Simulation summary

HSE06 hybrid DFT gives nickel replacing aluminum (Ni_Al) in LaGa6Al (P4/mmm) (1/4 substitution) an electronic DOS in a window of about ±0.4 eV centered on the Fermi energy of 0.303 states/eV per atom. r²SCAN+SOC predicts that Zr2Nb2BiSb (Cmcm) has an electronic DOS in a window of about ±0.4 eV centered on the Fermi energy of 0.513 states/eV per atom and a ZrNbSb–ZrNbBi mixing energy (I4/mmm endmembers as reference) of 5.89 meV per atom. AM05 gives Au2Cu(0 0 1) surface (I4/mmm) (d_slab = 5.5 Å) an electronic DOS in a window of about ±0.2 eV centered on the Fermi energy of 0.276 states/eV per atom. DFT (PBEsol) gives the (001) surface of orthorhombic CsO4I (Pnma) (7.2 Å film) a theoretical bandgap energy of 2.73 eV. HSE06 hybrid DFT gives a neutral molybdenum antisite on the tellurium site (Mo_Te) (site 4 of 4) in TiMo3Te8 (Pmm2) (periodic cell with 24 atoms) an electronic DOS in a window of about ±0.4 eV centered on the Fermi energy of 0.323 states/eV per atom. AM05 predicts that a neutral barium vacancy (V_Ba) in Ba2HfMoO6 (Fm-3m) (periodic cell with 40 atoms) has an electronic DOS in a window of about ±0.4 eV centered on the Fermi energy of 0.428 states/eV per atom, a cell spin magnetic moment of 0.004 μB and a largest single-site spin moment (m_max) of 0.001 μB. HSEsol predicts that sulfur replacing nitrogen (S_N) (next to 6 Ti) in Ti2V2AlN3 (P63/mmc) (with 16.7% sulfur) has an electronic DOS in a window of about ±0.4 eV centered on the Fermi energy of 0.395 states/eV per atom. HSE06 hybrid DFT predicts that CoCuSn4(1 0 1) surface (P4/mmm) (d_slab = 10.8 Å) has a theoretical bandgap energy of 0.00 eV. When Mn3Si (Fm-3m) is measured, the ordered moment is 1.72 μB (single crystal, for Mn, single-crystal neutron diffraction). HSEsol gives Mn3Si (Fm-3m) an electronic DOS in a window of about ±0.4 eV centered on the Fermi energy of 0.300 states/eV per atom, a spin polarisation near the Fermi level of -94.27 % and a largest single-site spin moment (m_max) of 1.064 μB. r2SCAN meta-GGA gives a neutral V-on-Mn antisite in ZrVMn4 (F-43m) (24-atom cell, from the pure elements) (remark: doubtful: it includes the strain energy of another functional's geometry) a ΔE_f of 0.04 eV. HSE06 hybrid DFT gives CoPtGe4(11-20) surface (R-3m) (d_slab = 6.1 Å) a vacuum work function of 4.72 eV. vdW-DF predicts that a neutral lanthanum vacancy (V_La) in BaLaBi (I4/mmm) (30-atom cell, chemical potentials of the pure elements) (remark: doubtful: it includes the strain energy of another functional's geometry) has a ΔE_f of 0.42 eV. r2SCAN meta-GGA predicts that V4SbSe8(0 0 1) surface (F-43m) (d_slab = 5.1 Å) has a γ_surf of 0.20 J m-2. HSE06 hybrid DFT gives antimony replacing tellurium (Sb_Te) (site 2 of 2) in RbScTe2 (R3m) (1/14 substitution) a theoretical maximum bandgap in the neighbourhood of the Fermi energy of 1.421 eV and a theoretical ε(lowest unoccupied) − ε(highest occupied) of 0.000 eV. PBEsol+D3 gives a 2D sheet of BiIn2SbTe6 (Pm) (1L nanosheet) (remark: doubtful) a conduction band minimum below the vacuum level of 4.51 eV. HSE06 hybrid DFT predicts that MgCdS2(0 1 0) surface (Cm) (d_slab = 8.1 Å) has an ionisation energy of 6.94 eV.